Computed values

Task: estimate the HSE result for Tl₂SrTiSe₄ (space group P2₁2₁2, No. 18).
Answer: computed electronic band gap 2.34 eV

Q: What does r²SCAN+rVV10 give for the (110) facet of NdHf₃S₆ (space group I4₁/amd, No. 141)?
A: The work function Φ is 3.55 eV.

Q: What does ensemble Monte Carlo (on r²SCAN's valleys corrected by HSE06) give for LiInP₂ (space group P-42₁m, No. 113)?
A: The electron drift velocity at 100 kV/cm is 0.88 10⁷ cm/s.

Task: estimate the HSE result for Zn₄Sn₃O₁₀ (space group Pmn2₁, No. 31) (temperature: 300).
Answer: maximum directional lattice thermal conductivity κ_lat at T = 300 K (BTE with HSE06 force constants) 28.82 W/m·K, average isotopically pure lattice thermal conductivity at 300 K (BTE, HSE06) 19.69 W/m·K, proportion of heat-carrying phonon scattering due to 4-phonon interactions at 300 K (Peierls-Boltzmann equation, HSE06 hybrid functional) 5.5 %, phonon MFP at 50% of cumulative κL at 300 K from the HSE06 Boltzmann transport equation 71.7 nm, lattice thermal conductivity κa at 300 K (Boltzmann transport, HSE06 hybrid functional) 28.82 W/m·K and lattice contribution to the thermal conductivity along b at 300 K (Boltzmann transport, HSE06 hybrid functional) 10.10 W/m·K

Task: estimate the r²SCAN+rVV10 result for BaPdF₄ (space group I4/mcm, No. 140).
Answer: mass per unit volume 5.20 g/cm³, energy relative to competing phases -2 meV atom⁻¹ and energy of cohesion 4.52 eV per atom
When BaPdF4 (I4/mcm) is measured, the density is 5.17 g/cm³ (KBrF4 type, pycnometry).

Q: What does r²SCAN give for PtTe (space group R-3m, No. 166)?
A: The volume is 24.8 Å^3/atom.
In the lab, it shows a volume of 22.65 Å³/atom (diffraction).

Task: estimate the r²SCAN+U result for the (0001) facet of LiIrMo₃O₈ (space group P6₃mc, No. 186) (remark: may be polar).
Answer: surface energy 1.60 J m⁻²

Task: estimate the Boltzmann transport at a constant relaxation time (r²SCAN's bands fitted to HSE06's, with spin-orbit coupling) result for Cu₂HgSnTe₄ (space group I-4, No. 82).
Answer: complexity factor Nv*K* at a hole doping level of 10²⁰ cm⁻³ and T = 300 K 1.6

Q: What does r²SCAN give for CaCdO₂ (space group Fd-3m, No. 227)?
A: The modulus of elasticity in shear is 59 GPa and the Young's modulus (Y) is 154 GPa.

Q: What does phonons alone in PBEsol, with the spins held in order, at 300 K give for HfMnFe2Co4 (space group P4/mmm)?
A: The electron-phonon resistivity ρe-ph at T = 300 K is 10.77 micro-ohm cm and the mean free path of conduction electrons at 300 K limited by lattice vibrations alone is 18.5 nm.

Task: estimate the r²SCAN+rVV10 result for KTlIn₂Te₄ (space group I422, No. 97).
Answer: volume 33.1 Å^3/atom

Q: What does r²SCAN+U give for Cu₁₃Mg₃Co₄Pt₃Rh₃O₂₆ (space group R3, No. 146)?
A: The E_form is -1.11 eV per atom.

Q: What does r²SCAN give for CuNiV₂O₇ (space group P2₁/c, No. 14)?
A: The E_form is -1.98 eV per atom.

Task: estimate the r²SCAN+rVV10 result for K₂CuCdSiAs₃ (space group Pm, No. 6).
Answer: mass per unit volume 3.60 g/cm³, energy relative to competing phases 158 meV atom⁻¹ and energy of cohesion 2.94 eV per atom

Task: estimate the HSE06 with spin-orbit coupling where it matters result for TlInF6 (space group R-3).
Answer: me* 0.53 mₑ

Task: estimate the r²SCAN result for Be₄Si₂PN₇ (space group C2, No. 5).
Answer: bulk modulus B 237 GPa

Q: What does strained cells' stresses (r²SCAN) give for Ag2ZnSiTe4 (space group I-42m) (temperature: 600, bands: hse06, carriers: electrons, doping: 19)?
A: The longitudinal modulus CL as entered in AMSET is 69 GPa.

Task: estimate the r²SCAN result for the (40-1) facet of NaPb₂LaSnSe₅ (space group Cm, No. 8).
Answer: surface energy 0.30 J m⁻²

Q: What does r²SCAN give for LiBaO (space group P4/nmm)?
A: The volume is 21.6 Å^3/atom.

Task: estimate the r²SCAN result for wurtzite GaN (space group P63mc) (temperature: 300).
Answer: κL,c(300 K) from DFT (r2SCAN) + phonon BTE 232.22 W/m·K and r2SCAN isotope effect P = (κ_pure − κ_nat)/κ_nat on the lattice thermal conductivity at 300 K 36.5 %
Experiment gives it a thermal conductivity of 2 W/(cm K) (single crystal, 1e+18 carriers per cm³, along c, 298 K, n-type, laser flash).

Q: What does HSE give for RbZr₂N₃ (space group P-3m1, No. 164)?
A: The computed smallest direct gap is 3.16 eV, the mass per unit volume is 5.83 g/cm³ and the energy relative to competing phases is -39 meV atom⁻¹.

Task: estimate the r²SCAN's bands fitted to HSE06's (with spin-orbit coupling) result for Ag₂MgSiTe₄ (space group I-42m, No. 121) (temperature: 600, bands: hse06, carriers: electrons, doping: 19).
Answer: HSE06 band gap of the underlying bands, including spin–orbit coupling 1.22 eV

Task: estimate the r²SCAN+rVV10 result for the (001) facet of MgSn₄Te₅ (space group I4/m, No. 87).
Answer: VBM depth below vacuum 4.42 eV

Q: What does r²SCAN, for the best-conducting or the mean polarisation give for Li₁₆Cu₃₂GaGe₃Si₁₂ (space group I4mm, No. 107) (remark: above a zero of ε1 at 2.15 eV that is too damped to count)?
A: The lowest plasmon resonance energy (max-conductivity or avg. polarization) is 16.54 eV.

Q: What does HSE06+D3 give for nitrogen trifluoride (space group Pnma, No. 62)?
A: The computed electronic band gap is 9.40 eV.

Task: estimate the optB86b-vdW result for 3R-calcium disilicide (space group R-3m, No. 166).
Answer: volume 22.1 Å^3/atom
In experiments on CaSi2 (P-3m1), the volume is 22.25 Å³/atom (diffraction).

Q: What does HSE06+D3 give for SrCdSeS (space group R3m, No. 160)?
A: The volume is 23.9 Å^3/atom.

Q: What does r²SCAN+rVV10 give for Lu3NbOs4 (space group Im-3m)?
A: The magnetic moment is 0.00 Bohr magnetons per atom.

Q: What does r²SCAN give for Ru₅Si₃ (space group Pbam, No. 55)?
A: The bulk modulus B is 268 GPa.

Q: What does Boltzmann equation in r²SCAN+rVV10 give for tetraindium triselenide (space group Pnnm, No. 58) (temperature: 300)?
A: The BTE-calculated mean phonon thermal conductivity κph at 300 K using the r²SCAN functional is 0.84 W/m·K, the smallest principal value of the lattice thermal conductivity tensor at 300 K from the Boltzmann transport equation with r²SCAN is 0.55 W/m·K, the κL anisotropy (max/min) at 300 K from the r²SCAN phonon BTE is 2.26, the ⟨Γ/ω⟩ (phonon BTE, r2SCAN, 300 K) is 3.63 % and the relative coherence contribution to the lattice thermal conductivity at 300 K (BTE, r2SCAN) is 15.73 %.
Experimentally, it has a thermal conductivity of 1 W/(m K) (polycrystal, 298 K, spark plasma sintered, micron-sized grains).

Q: What does Boltzmann equation in PET-MAD, on a structure that the potential relaxed and DFT didn't give for Zn2W3O8 (space group P63mc) (temperature: 300)?
A: The direction-averaged lattice thermal conductivity at 300 K from the phonon BTE with a machine-learning interatomic potential is 12.14 W/m·K, the maximum directional lattice thermal conductivity κ_lat at T = 300 K (BTE with MLIP force constants) is 14.74 W/m·K, the min. principal κL (300 K, BTE, MLIP) is 6.96 W/m·K, the κL,max/κL,min at 300 K (MLIP, BTE) is 2.12, the average isotopically pure lattice thermal conductivity at 300 K (BTE, machine-learning potential) is 12.31 W/m·K and the average phonon broadening relative to mode frequency at 300 K from the BTE with a machine-learning force field is 1.07 %.

Q: What does HSE give for scheelite-type hafnium germanate (temperature: 300)?
A: The maximum directional lattice thermal conductivity κ_lat at T = 300 K (BTE with HSE06 force constants) is 13.99 W/m·K, the average isotopically pure lattice thermal conductivity at 300 K (BTE, HSE06) is 12.69 W/m·K, the proportion of heat-carrying phonon scattering due to 4-phonon interactions at 300 K (Peierls-Boltzmann equation, HSE06 hybrid functional) is 2.0 %, the phonon MFP at 50% of cumulative κL at 300 K from the HSE06 Boltzmann transport equation is 56.0 nm, the lattice thermal conductivity κa at 300 K (Boltzmann transport, HSE06 hybrid functional) is 13.99 W/m·K and the lattice contribution to the thermal conductivity along b at 300 K (Boltzmann transport, HSE06 hybrid functional) is 13.99 W/m·K.